Compound & Space group & System & Theory & Remark & Result & experiment \\
\hline
ordered Mg$_{0.125}$Zn$_{0.875}$O & Pm & -0.8% [010] uniaxial strain & PET-OMat-S (machine-learned potential) & - & energy relative to the unstrained cell 0.281 meV/atom; uniaxial stress, positive in tension -0.950 GPa & - \\
Mo$_2$WS$_6$ & - & 2D slab & TPSS & - & ionization energy 5.9 eV & - \\
ZnIr$_4$Zr & F-43m & pressure: 1.5 GPa & LDA & - & calculated band gap 0.0 eV & - \\
double perovskite ZrLa$_2$MgO$_6$ & - & +1.5% uniaxial deformation along [100], cell otherwise fixed & GGA-PBEsol & doubtful & mean electron effective mass 1.51 m_e & - \\
A15 niobium stannide & - & pressure: 9 GPa & WC & - & density of states within about 0.2 eV of the Fermi level 1.387 states/eV per atom & - \\
ZrTi3Si3Ge & Pm & -0.8% biaxial strain in the (001) plane & GGA-PBEsol & - & lattice constant a 5.041 Å; lattice constant b 3.656 Å; lattice constant c 6.684 Å; density 5.280 g/cm³; mean distance to the nearest neighbour 2.510 Å; shortest distance from Zr to its first shell of neighbours 2.602 Å & - \\
ordered InSe$_{0.5}$S$_{0.5}$ & P-3m1 & - & HSE06+D3(BJ)-ATM & - & calculated band gap 1.3 eV & - \\
Ca3Ag3PAs2 & P-6 & +2.4% biaxial strain in the (0001) plane & GGA-PBEsol & - & lattice constant a 7.205 Å; lattice constant c 4.145 Å; density 5.566 g/cm³; mean distance to the nearest neighbour 2.798 Å; shortest distance from Ca to its first shell of neighbours 2.973 Å; longest distance from Ca to its first shell of neighbours 3.802 Å & - \\
ordered Ta$_{0.5}$Nb$_{0.5}$N & P-6 & - & PET-MAD-S 1.6 (machine-learned potential) & - & elastic constant C44 182.4 GPa & - \\
CaCl2-type VO2 & Pnnm & - & GGA-PBE & - & volume 10 Å³/atom & VO2 (P21/c): volume = 9.84 Å³/atom (diffraction) \\
ordered ZnSe$_{0.5}$Te$_{0.5}$ & P3m1 & - & Stillinger-Weber (force field) & - & elastic Debye temperature 276.7 K & - \\
infinite-layer FeCaO$_2$ & P4/mmm & - & GGA-PBE & - & net magnetic moment 0.8 μB/atom & - \\
Te (tellurium) & Cmmm & - & LDA & - & bulk modulus 59 GPa & Te (P3121): bulk modulus = 24 GPa \\
ScTaO$_4$ (scandium orthotantalate) & P-4m2 & - & r²SCAN & doubtful & mean electron effective mass 0.70 m_e & - \\
ordered In$_{0.125}$Ga$_{0.875}$As & P3m1 & - & PBE0@PBE & - & calculated band gap 1.6 eV & - \\
hcp osmium & - & - & TPSS & - & density of states within about 0.2 eV of the Fermi level 0.595 states/eV per atom; mean Fermi velocity 7.889 10⁵ m/s & - \\
TiHfPb$_2$O$_6$ & Fm-3m & - & SevenNet-0 (machine-learned potential) & - & volume 13 Å³/atom & - \\
Mg2NiCd2Zn & F222 & - & PET-OMat-S (machine-learned potential) & - & lowest optical phonon at the zone centre (negative if imaginary) 35.22 cm⁻¹ & - \\
Sn$_2$Na & I4/mmm & - & r²SCAN & - & volume 28 Å³/atom & Sn2Na (C2/m): volume = 28.91 Å³/atom (150 K, diffraction) \\
TaTiC$_2$ & P2/m & -0.75% [001] uniaxial strain & GGA-PBE & - & calculated band gap 0.0 eV & - \\
Fe$_2$KSe$_2$ & I4/mmm & pressure: 1.5 GPa & GGA-PBE & doubtful & lattice constant a 3.815 Å; lattice constant c 13.17 Å; density 5.350 g/cm³; mean distance to the nearest neighbour 2.520 Å; mean distance from the Fe site to its 4 nearest neighbours 2.313 Å & - \\
Cu$_3$Cd$_3$P$_4$ & P-42m & - & GGA-PBE & - & density of states within about 0.2 eV of the Fermi level 0.519 states/eV per atom & - \\
ordered Sc$_{0.75}$Ga$_{0.25}$N & Cmmm & - & r2SCAN+SOC & - & volume 11 Å³/atom & - \\
CoGe (cobalt monogermanide) & P6$_3$/mmc & - & SevenNet-0 (machine-learned potential) & doubtful: it relaxed to a cell whose proportions differ from the given one's by over 8% & energy relative to the P213 structure 76.77 meV/atom & - \\
TaIrAl2 & I-4m2 & -1.2% uniaxial strain along [110] & GGA-PBEsol & - & volume 15 Å³/atom & - \\
SrCaTiZrO6 & F-43m & on the lattice of SrCaHfZrO6 & HSE & - & calculated smallest direct gap 3.732 eV & - \\
InGaZnO$_4$ (indium gallium zinc oxide) & R3m & - & r²SCAN & - & volume 12 Å³/atom & - \\
NbCrS$_4$ & P-6m2 & pressure: 8 GPa & r²SCAN & doubtful & calculated band gap 0.0 eV & - \\
ordered Hf$_{0.4}$Zr$_{0.6}$N & I4/mmm & - & PET-OMat-S (machine-learned potential) & - & volume 12 Å³/atom & - \\
In$_2$Mn$_6$CN & P4/mmm & biaxially strained by -1% in the (001) plane & PET-OMat-S (machine-learned potential) & - & energy relative to the unstrained cell 1.080 meV/atom; mean in-plane stress, positive in tension -1.574 GPa & - \\
Mo$_2$VC$_3$ & P-6m2 & - & GGA-PBE & - & density of states within about 0.4 eV of the Fermi level 0.485 states/eV per atom & - \\
Hg$_7$CdS$_6$Te$_2$ & P3m1 & - & GGA-PBEsol & - & calculated band gap 0.0 eV & - \\